DFT results

compound	space group	system	experiment	functional	remark	result
CaF2-type CoSi<sub>2</sub>(110) surface	-	7.5 Å film	CoSi2 (Fm-3m): work function 4.55 eV (polycrystal)	DFT-r2SCAN	-	work function Φ 5.04 eV
BaSi<sub>2</sub>(110) surface	I4<sub>1</sub>/amd	8.3 Å film	-	revPBE	-	work function Φ 3.02 eV
aragonite-type SrCO<sub>3</sub>	-	-	formation enthalpy -1216 kJ/mol, or -2.5214 eV/atom (strontianite, 298.15 K)	DFT (LDA)	doubtful: it includes the strain energy of another functional's geometry	ΔE<sub>f</sub> -2.59 eV atom⁻¹
Al<sub>3</sub>Pt<sub>2</sub>Ru	P2/m	-	-	DFT-r2SCAN	-	density of electronic states g(E) within roughly 0.4 eV on either side of the Fermi level 0.302 states/eV per atom
FeSrNO<sub>2</sub>	P4/mmm	carbon-on-nitrogen substitution (CN), 25% C	-	DFT-PBE	-	lattice parameter along the a axis 4.002 angstrom; lattice parameter c 3.618 angstrom; mean distance between the dopant and its 2 nearest neighbours 1.793 angstrom; lattice volume change on a per-atom basis 0.894 %
Ga2SeS	P-3m1	sheet, 2 layers	-	PBE+D3(BJ)	-	cleavage energy 0.32 J m-2
MgSn<sub>3</sub>O<sub>4</sub>	Amm2	two-dimensional crystal, 2 layers	-	PBE+D3(BJ)	doubtful	CBM depth below vacuum 2.69 eV
Cu<sub>2</sub>SrSb<sub>2</sub>	P4/nmm	-	-	PBE+D3(BJ)	-	density of electronic states g(E) within roughly 0.4 eV on either side of the Fermi level 0.269 states/eV per atom
IrRu(11-20) surface	P-6m2	6.8 Å film	-	DFT-PBEsol	-	work function Φ 4.71 eV
Pt	-	(111)-cut slab, about 9 Å thick, with Rh for the outermost Pt	-	DFT-PBE	-	work function Φ 5.20 eV
ordered Al<sub>0.5</sub>In<sub>0.5</sub>GaO<sub>3</sub>	Cm	-	-	MACE-MPA-0 (machine-learned potential)	doubtful: the cell and its end members may not have kept one structure	energy of mixing ΔE<sub>mix</sub> (reference states: AlGaO<sub>3</sub> and InGaO<sub>3</sub>, both in space group C2/m) 74.76 meV atom⁻¹
BiSnSbS<sub>4</sub>	-	neutral sulfur vacancy (VS) (next to 3 Bi) in a sheet, 28-atom cell	-	PBE0@PBE	doubtful	ionization energy 5.70 eV
Ni12AlGeSi2	I4/mmm	-	-	WC	doubtful: it includes the strain energy of another functional's geometry	energy of mixing ΔE<sub>mix</sub> (reference states: Ni<sub>6</sub>GeSi and Ni<sub>6</sub>AlSi, both in space group P4/mmm) 0.037 meV atom⁻¹
NbTiZrN<sub>3</sub>(010) surface	Imm2	6.6 Å film	-	DFT-r2SCAN	-	mean NN distance 2.122 angstrom; slab thickness d between the centres of the outermost atoms 4.619 angstrom; shortest interatomic contact 2.013 angstrom
HfO2	Pca21	(010) surface, 5.0 Å film	-	DFT-r2SCAN	-	ionization energy 7.52 eV
Ti2AlC MAX phase	P63/mmc	-	-	DFT-PBE	-	density of electronic states g(E) within roughly 0.4 eV on either side of the Fermi level 0.399 states/eV per atom
antiperovskite InTi<sub>3</sub>C	Pm-3m	tantalum-on-titanium substitution (TaTi), 4.17% Ta	-	DFT-PBEsol	-	density of electronic states g(E) within roughly 0.4 eV on either side of the Fermi level 0.715 states/eV per atom
Ni	Fm-3m	(001) surface, 5.3 Å film	-	DFT (LDA)	-	net magnetic moment μ 0.71 μ_B/atom
ZrHfC	Pmn2<sub>1</sub>	molybdenum-on-hafnium substitution (MoHf), 1 in 8	-	PET-OMat-S (machine-learned potential)	-	energy of substitution 0.63 eV
ordered Mg<sub>0.5</sub>Zn<sub>0.5</sub>Cl<sub>2</sub>	C2/m	-	-	PBE+D3(BJ)	-	ΔE<sub>f</sub> -1.59 eV atom⁻¹
CoCuBaAs<sub>2</sub>(100) surface	I-4m2	4.1 Å film	-	DFT-PBE	-	mean NN distance 2.476 angstrom; slab thickness d between the centres of the outermost atoms 4.094 angstrom; shortest interatomic contact 2.267 angstrom
NiTaB<sub>2</sub>	Pnma	-	-	DFT-PBEsol	-	ΔE<sub>f</sub> -0.69 eV atom⁻¹
MoSSe	P-3m1	-	-	PET-MAD-S 1.6+D3(BJ) (machine-learned potential)	-	cell volume per atom 19.2 Å3/atom
NbWS<sub>3</sub>Te	P3m1	arsenic-on-sulfur substitution (AsS) (site 3 of 3), 8.33% As	-	PBE+D3(BJ)	doubtful	density of electronic states g(E) within roughly 0.4 eV on either side of the Fermi level 0.594 states/eV per atom
ordered Ga<sub>0.5</sub>Al<sub>0.5</sub>N(100) surface	Pmn2<sub>1</sub>	6.3 Å film	-	DFT-PBE	-	ionization energy 5.83 eV
BaNCSCl(010) surface	P2<sub>1</sub>/m	4.6 Å film	-	DFT-r2SCAN	-	specific surface energy 0.23 J m-2
corundum-type In2O3	R-3c	-	volume 12.61 Å³/atom (diffraction)	DFT-PBEsol	-	cell volume per atom 12.8 Å3/atom
ordered AgTaS<sub>1.5</sub>Te<sub>1.5</sub>	Amm2	-	-	DFT-PBE	-	lattice parameter along the a axis 8.398 angstrom; lattice parameter b 3.546 angstrom; lattice parameter c 15.13 angstrom
Sn2SiGe3	Cm	(010) surface, 8.4 Å film, hydrogen-capped	-	DFT-HSE06	-	ionization energy 4.91 eV
Ti2VMoN2	Imm2	(100) surface, 6.0 Å film	-	DFT (LDA)	-	density of electronic states g(E) within roughly 0.2 eV on either side of the Fermi level 1.047 states/eV per atom
SiC2N4	Pn-3m	-	-	DFT (LDA)	-	theoretical band gap 4.15 eV
LaSO	Cmce	(110) surface, 5.4 Å film	-	PBE0@PBE	-	theoretical minimum direct band gap 4.096 eV